## SnS (tin sulfide), atomically thin sheet
DFT (PBE) results
remark: without LO-TO splitting
highest Γ-point phonon frequency: 239 cm^-1

## cubic ordered Mg0.75Zn0.25Se (Pm-3m)
SevenNet-l3i5 (machine-learned potential) results
remark: without LO-TO splitting
highest Γ-point phonon frequency: 202 cm^-1

## orthorhombic ordered W0.5Mo0.5 (Cmmm), -4.5% biaxial strain parallel to (001), zero out-of-plane strain
EAM (force field) results
remark: without LO-TO splitting
highest Γ-point phonon frequency: 293 cm^-1

## NaRbAu2 (Fm-3m)
PET-OMAD-S (machine-learned potential) results
remark: without LO-TO splitting
highest Γ-point phonon frequency: 116 cm^-1

## SnGe3 (P-3m1), +1.5% biaxial strain in the (0001) plane
DFT (PBE) results
remark: without LO-TO splitting
highest Γ-point phonon frequency: 254 cm^-1

## CdAl (R-3m), on the lattice of MgAl
DFT (PBE) results
remark: without LO-TO splitting
highest Γ-point phonon frequency: 227 cm^-1

## tetragonal LuYAl2O6 (lutetium yttrium aluminum oxide) (P4/mmm)
MACE-MPA-0 (machine-learned potential) results
remark: without LO-TO splitting
highest Γ-point phonon frequency: 807 cm^-1

## RuCo2TiSi4 (R-3m)
SevenNet-0 (machine-learned potential) results
remark: without LO-TO splitting
highest Γ-point phonon frequency: 390 cm^-1

## cubic MgScAgTl intermetallic (F-43m)
DFT (PBE) results
remark: without LO-TO splitting
highest Γ-point phonon frequency: 199 cm^-1

## trigonal ordered CdS0.5Te0.5 (P3m1), +3% isotropic strain within the (0001) plane
MACE-MPA-0 (machine-learned potential) results
remark: without LO-TO splitting
highest Γ-point phonon frequency: 223 cm^-1

## orthorhombic NiAl2 intermetallic (Immm), -0.8% isotropic strain within the (001) plane
DFT (PBE) results
remark: without LO-TO splitting
highest Γ-point phonon frequency: 439 cm^-1

## Ruddlesden-Popper TiSr2O4 (I4/mmm), +2% biaxial strain parallel to (110), zero out-of-plane strain
DFT (PBE) results
remark: without LO-TO splitting
highest Γ-point phonon frequency: 505 cm^-1
experimental value: unstrained TiSr2O4 (I4/mmm): highest zone-centre phonon = 578 cm⁻¹ (powder, Raman)